When tetragonal ordered Hf0.5Ti0.5O2 [P4/nbm] is calculated with DFT (PBEsol), the cell volume per atom is 10.2 A^3/atom. We ran DFT (PBEsol) on SrBaHf2O6 [P4/mmm] and found that its elastic modulus C33 is 360.5 GPa, its elastic modulus C44 is 87.34 GPa, its VRH Poisson's ratio is 0.247, its longitudinal wave speed cL in a polycrystal is 6.278 km s⁻¹, its polycrystalline transverse sound velocity is 3.640 km s⁻¹ and its Debye temperature ΘD from the average sound velocity is 498.6 K. We ran DFT-LDA on tetragonal GaIn2As3 [I-4m2] and found that its enthalpy of formation is -0.23 eV/atom. Experiment gives S (Fddd) a volume of 25.32 Å³/atom (diffraction). When trigonal S [P3221] is calculated with DFT (r2SCAN), the cell volume per atom is 27.3 A^3/atom. When La4PbSb2 [I-42d] is calculated with SCAN (remark: doubtful: the average over energy may be far from the value at the Fermi level itself, and can even change the other way), the N(E) within ~0.4 eV of EF is 0.831 states/eV per atom. When Lu2MnAg5B2 [P4/mbm] is calculated with DFT (PBE), the length of lattice vector a is 9.387 Å and the unit-cell parameter c is 3.778 Å. When orthorhombic MnHfSi [Pnma] is calculated with DFT (PBE), the N(E) within ~0.4 eV of EF is 0.671 states/eV per atom, the spin polarization near the Fermi level is 16.07 % and the maximum spin magnetic moment on a single atom is 1.832 Bohr magnetons. We ran DFT-LDA on tetragonal MgSnO2 [P4mm] (remark: doubtful: it includes the strain energy of another functional's geometry) and found that its enthalpy of formation is -2.09 eV/atom. When tetragonal SnSi2 [I-4m2] (-1.6% isotropic strain within the (110) plane) is calculated with GFN1-xTB (tight binding) (remark: without LO-TO splitting), the highest-frequency Γ mode without LO–TO splitting is 456 cm-1. We ran DFT (r2SCAN) on tetragonal Hf3SrBa2O9 [P4/mmm] (remark: doubtful) and found that its harmonic average of the effective mass of holes over crystal directions is 1.355 mₑ. When tetragonal Al3P2As [I-4m2] is calculated with DFT (r2SCAN) (remark: without LO-TO splitting), the highest-frequency Γ mode without LO–TO splitting is 449 cm-1. When Co2PdSi6 [P-3m1] (on the lattice of Co2NiSi6) is calculated with DFT (PBE), the N(E) within ~0.2 eV of EF is 0.221 states/eV per atom.